Calculated properties

formula	space group	functional	remark	result	observed
half-Heusler HfNiSn	F-43m	r2SCANh	-	calculated least direct gap 1.78 eV; calculated band gap with spin-orbit coupling 0.70 eV; density 10.60 g/cm³; energy above competing phases -223 meV/atom	band gap = 0.22 eV (half-Heusler, approximate, undoped), density = 10.5 g/cm³ (AgAsMg type, powder, X-ray density)
Ag3NbSe2S2	F-43m	DFT-HSE06	-	calculated least direct gap 2.49 eV; calculated band gap with spin-orbit coupling 2.36 eV; density 4.45 g/cm³; energy above competing phases 0 meV/atom	-
Cs2PtTe2S	C2/m	DFT-HSE06	-	calculated least direct gap 1.62 eV; calculated band gap with spin-orbit coupling 1.15 eV	-
H<sub>4</sub>Si<sub>2</sub>C<sub>2</sub>OF<sub>2</sub>	Imm2	DFT-HSE06	-	calculated least direct gap 6.60 eV	-
MgRuO2(OH)2	P63/m	DFT-HSE06	-	calculated least direct gap 1.74 eV	-
LiInS<sub>2</sub> (lithium indium sulfide)	Pna2<sub>1</sub>	PBE0	-	calculated least direct gap 4.03 eV; density 3.38 g/cm³; energy above competing phases -80 meV/atom	band gap = 3.57 eV (orthorhombic, direct), density = 3.52 g/cm³ (single crystal, as-grown, yellowish)
BCuS<sub>2</sub>	P2<sub>1</sub>	DFT-HSE06	-	calculated least direct gap 3.22 eV	BCuS2 (I-42d): band gap = 3.61 eV (powder, UV-Vis diffuse reflectance)
F<sub>5</sub>H<sub>2</sub>In	P2<sub>1</sub>/m	HSE06+D3	-	calculated least direct gap 7.16 eV; calculated band gap with spin-orbit coupling 7.15 eV; density 3.40 g/cm³; energy above competing phases 36 meV/atom	-
ZnThN2	R-3m	DFT-HSE06	-	calculated least direct gap 2.33 eV; calculated band gap with spin-orbit coupling 1.31 eV	-
Ca<sub>15</sub>O<sub>32</sub>Rh	C2	DFT-HSE06	-	calculated least direct gap 2.64 eV	-
Sc2MoO6	P42/mnm	DFT-HSE06	-	calculated least direct gap 3.08 eV; calculated band gap with spin-orbit coupling 3.06 eV	-
CsSc3O5	Pnma	DFT-HSE06	-	calculated least direct gap 5.59 eV	-
fergusonite LaNbO4	C2/c	DFT-HSE06	-	calculated least direct gap 5.44 eV	optical gap = 4.35 eV (from a fit that allows for excitons, at an unstated temperature, by diffuse reflectance, on a powder)
Y8O7(O2)5	P-1	DFT-HSE06	-	calculated least direct gap 5.45 eV	-
LuAlO<sub>3</sub> (lutetium aluminum oxide)	Ia-3	DFT-HSE06	-	calculated least direct gap 6.39 eV; calculated band gap with spin-orbit coupling 6.20 eV	-
BaHfLaN<sub>2</sub>O<sub>4</sub>Ta	Cmc2<sub>1</sub>	DFT-HSE06	-	calculated least direct gap 2.89 eV; calculated band gap with spin-orbit coupling 2.84 eV	-
Al<sub>5</sub>C<sub>3</sub>N	P6<sub>3</sub>mc	DFT-HSE06	-	calculated least direct gap 2.45 eV	-
O<sub>7</sub>P<sub>2</sub>Th	Pca2<sub>1</sub>	DFT-HSE06	-	calculated least direct gap 7.24 eV; calculated band gap with spin-orbit coupling 7.21 eV	-
CuZn2AlSe4	I-42m	DFT-HSE06	-	calculated least direct gap 2.25 eV	-
Ge<sub>3</sub>MgSe<sub>6</sub>	R3	DFT-HSE06	-	calculated least direct gap 1.10 eV; calculated band gap with spin-orbit coupling 0.64 eV	-
NaYSnO4	Pnma	DFT-HSE06	-	calculated least direct gap 4.60 eV	-
Ho<sub>3</sub>N<sub>4</sub>OP	I4/mcm	DFT-HSE06	4f levels left out	calculated least direct gap 3.01 eV	-
CaPbS<sub>2</sub> (calcium lead sulfide)	I4<sub>1</sub>/amd	DFT-HSE06	-	calculated least direct gap 2.03 eV	-
GdTa3O9	P21/m	DFT-HSE06	-	calculated least direct gap 5.05 eV; calculated band gap with spin-orbit coupling 4.84 eV	-